Computed values

SevenNet-0 (machine-learned potential) run on Sn2GePb (P3m1, No. 156) finished: G_Hill = 6.41 GPa, Young's modulus E in the Hill approximation = 18.11 GPa, C11 = 40.59 GPa, C12 = 28.12 GPa, C13 = 31.34 GPa, C33 = 47.24 GPa
r2SCAN run on MoC (P63/mmc) finished: V/N = 10.5 Å^3/atom
PET-OMAD-S (machine-learned potential) run on TaSi4C5 (R3m) finished: C44 = 48.84 GPa
PBEsol run on GeSi2C3 (I-4m2, No. 119), on the lattice of PbSi2C3 finished: mean nearest-neighbour distance = 1.999 angstrom, ⟨d⟩ from the Ge site to its 4 NNs = 2.059 angstrom
PET-MAD-S 1.6 (machine-learned potential) run on PbSb2O6 (P-31m, No. 162), +1% biaxial strain in the (11-20) plane finished: V/N = 15.0 Å^3/atom; vs lab value: unstrained PbSb2O6 (P-31m): volume 14.49 Å³/atom (diffraction)
rev-vdW-DF2 run on TiMoTe4 (C2/m, No. 12), +2% uniaxial strain along [010], other dimensions held finished: mean nearest-neighbour distance = 2.756 angstrom, smallest first-neighbour distance of titanium = 2.766 angstrom, first-shell Ti bond distance (max.) = 2.787 angstrom
PBE+U run on Eu2RuRhGe2 (Pmc21, No. 26) finished: a-axis lattice constant = 4.530 angstrom, b = 7.159 angstrom, lattice parameter c = 7.587 angstrom
PET-MAD-S 1.6 (machine-learned potential) run on θ-TaN (P-6m2, No. 187), -4.5% biaxial strain in the (0001) plane finished: strain-induced change in total energy = 104.0 meV/atom, average of the two in-plane principal stresses (tension taken as positive) = -38.25 GPa
PET-OMat-S (machine-learned potential) run on gamma-Ge3N4 (Fd-3m, No. 227) finished: bulk modulus K = 210 GPa; vs lab value: bulk modulus 322 GPa (laser ultrasonics)
rev-vdW-DF2 run on Pb4CdSeTe4 (R3m) finished: calculated energy gap = 0.62 eV
r2SCAN+rVV10 run on CdRuAs2 (R3m, No. 160) finished: calculated energy gap = 0.00 eV
PBE run on AsSbSTe2, nanosheet, +1.6% biaxial strain in its plane (remark: doubtful) finished: conduction band minimum below the vacuum level = 5.16 eV